First-principles data

Within r2SCAN+U, Li3NiF4 (space group I4/mmm) is found to have a heat of formation of -2.56 eV/atom.
Within HSE, Al2SbAs (space group R3m) is found to have a calculated energy band gap of 1.13 eV.
intermetallic MoZnGa4 (space group I4/mmm) was studied in r²SCAN, where its heat of formation equals -0.09 eV/atom.
Within GGA-PBEsol, intermetallic TcRh3 (space group P63/mmc) is found to have an electrical resistivity of a square nanowire 8 nm wide at room temperature of 12.4 μΩ·cm.
Within HSE, the potassium arsenide K3As (space group P63/mmc) is found to have a calculated smallest direct gap of 0.76 eV.
Within r2SCAN+rVV10, Ge3Se2Br2 (space group Pc) is found to have a magnetic moment of 0.00 μB/atom.
Within r²SCAN, Ca3Na13C2P2 (space group P4/mmm) is found to have a theoretical density of 1.28 g/cm^3, a decomposition energy (negative if stable) of 122 meV/atom, an atomisation energy per atom of 2.32 eV/atom and a D(EF) of 0.42 per eV per atom.
Cs2PoSe3 (space group Cm) was studied in r2SCAN+rVV10, where its decomposition energy (negative if stable) equals 15 meV/atom.
In experiments on Bi2Se3 (R-3m), the density is 7500 kg/m³ and the cohesive energy is 2.62 eV per atom (heats of formation). Within r2SCAN+rVV10, the bismuth selenide Bi2Se3 (space group Immm) is found to have a theoretical density of 7.14 g/cm^3, a decomposition energy (negative if stable) of 77 meV/atom and an atomisation energy per atom of 3.00 eV/atom.
Within r2SCAN+rVV10, the rubidium beryllium fluoride RbBe2F5 (space group P321) is found to have a theoretical density of 2.99 g/cm^3, a decomposition energy (negative if stable) of 5 meV/atom and an atomisation energy per atom of 5.09 eV/atom.
intermetallic CsScSn (space group P4/nmm) was studied in r²SCAN, where its heat of formation equals -0.47 eV/atom.
As measured, NbSbO4 (Pna21) has a band gap of 3.12 eV (powder). NbSbO4 (space group Cc) was studied in r²SCAN, where its calculated smallest direct gap equals 3.05 eV.
Within HSE, the indium chromium oxide InCrO3 (space group R3c) is found to have a HSE06 band gap of 3.46 eV.
ZrBr2Cl (space group Cmcm) was studied in r2SCAN+rVV10, where its magnetic moment equals 0.00 μB/atom.
Experimentally, SiC (P3m1) has a volume of 10.33 Å³/atom (diffraction). Within r2SCAN+rVV10, 36H-SiC is found to have an average volume per atom of 10.3 A^3/atom.
the yttrium phosphide YP3 (space group R-3m) was studied in HSE, where its calculated smallest direct gap equals 1.00 eV.